Computed values

Crystal	Symmetry	Case	Theory	Remark	Result	experiment
MoSeTe	P6_3mc, hexagonal	-	rVV10	-	atomic volume 23.8 Å3/atom	-
EuIn2Bi2	P-3m1	-	DFT-PBEsol	-	unit cell dimension a 5.301 Å; unit-cell parameter c 6.519 Å; mass density 8.367 g/cm³; ⟨dNN⟩ 3.148 Å; shortest interatomic distance d_min 3.057 Å	-
KNaMg2F6	P4/mmm	Rb substituting for K, 1 in 4	DFT (r2SCAN)	-	calculated width of the largest electronic gap close to EF 7.611 eV; calculated energy separation between the highest filled and lowest empty states 7.611 eV	-
Al4Mg	R-3m, rhombohedral	(10-11)-oriented surface, 10.1-Å-thick slab	DFT (LDA)	doubtful: it includes the strain energy of another functional's geometry	surface energy σ 1.03 J/m²	-
VScSi2	Pmn2_1, orthorhombic	(1 0 0)-oriented surface, 3.6-Å-thick slab	WC	doubtful: it includes the strain energy of another functional's geometry	surface energy σ 1.97 J/m²	-
ordered Si0.5Ge0.5	P-3m1, trigonal	gallium at the silicon position (Ga_Si), on 1 of 18 sublattice sites	DFT-PBE	-	calculated energy separation between the highest filled and lowest empty states 0.000 eV	-
GeSi5	C2/m	Ga substituting for Ge, 1 in 6	PET-MAD-S 1.6 (machine-learned potential)	-	substitution energy 0.23 eV	-
AlGaO3	R-3, rhombohedral	(0001)-oriented surface, 13.4-Å-thick slab	HSE06@PBE	-	E_vac − E_VBM 7.87 eV	-
Sn5ZnO6	Pm	sheet, 2 layers	PBE+D3(BJ)	-	calculated electronic band gap 1.26 eV	-
WNbTe4	-	sheet	DFT (r2SCAN)	doubtful	electronic DOS in a window of about ±0.4 eV centered on the Fermi energy 0.487 states/eV per atom	-
ordered SnS0.25Se1.75	Pm, monoclinic	sheet, layer count 1	r2SCAN+D3(BJ)-ATM	-	cleavage energy 0.24 J/m²	-
bcc Fe	-	-	EAM (force field)	-	atomic volume 11.6 Å3/atom	volume 11.84 Å³/atom (diffraction)
ordered GaSe0.75S0.25	Cm, monoclinic	sheet, layer count 1	PBEsol+D3+SOC	doubtful	E_vac − E_VBM 5.84 eV	-
theta-Al2Cu	I4/mcm	(101) surface, 9.4 Å film	PBE+D4	doubtful: it includes the strain energy of another functional's geometry	surface energy σ 1.60 J/m²	-
α-LaC2	-	(1 1 0)-oriented surface, 16.8-Å-thick slab	DFT (r2SCAN)	-	surface energy σ 0.67 J/m²	-
Pd2Si	P31m, trigonal	aluminum at the silicon position (Al_Si) (site 2 of 2), on 1 of 9 sublattice sites	r2SCAN+rVV10	-	electronic DOS in a window of about ±0.4 eV centered on the Fermi energy 0.245 states/eV per atom	-
MoTiS2Se2	P-6m2, hexagonal	neutral selenium monovacancy (V_Se), 24-atom cell, μi = μi(pure element)	MACE-MPA-0 (machine-learned potential)	doubtful: it includes the strain energy of another functional's geometry	defect formation enthalpy ΔHf 2.40 eV	-
corundum-type In2O3	R-3c, rhombohedral	(0001)-oriented surface, 7.3-Å-thick slab	hybrid DFT (HSE06)	-	E_vac − E_VBM 7.76 eV	In2O3 (Ia-3): ionisation energy 8.15 eV
Pd3Al2	I4/mmm, tetragonal	(1 1 0)-oriented surface, 8.7-Å-thick slab	DFT (r2SCAN)	-	work function 4.85 eV	-
rocksalt GaTe	-	neutral tellurium monovacancy (V_Te), Ga-rich environment, 32 atoms per supercell	revPBE	doubtful: it includes the strain energy of another functional's geometry	defect formation enthalpy ΔHf 0.96 eV	-
LaNi2Ge2	I4/mmm	(100) surface, 6.2 Å film	DFT-PBEsol	-	surface energy σ 1.50 J/m²	-
AgCd	Pm-3m	(110) surface, 7.0 Å film	PW91	-	work function 4.25 eV	-
LaRuSi3	I4mm	(100) surface, 4.3 Å film	rev-vdW-DF2	-	work function 4.34 eV	-
ZrTi3CrN5	I4mm, tetragonal	(1 1 0)-oriented surface, 4.3-Å-thick slab	DFT-PBEsol	-	work function 2.73 eV	-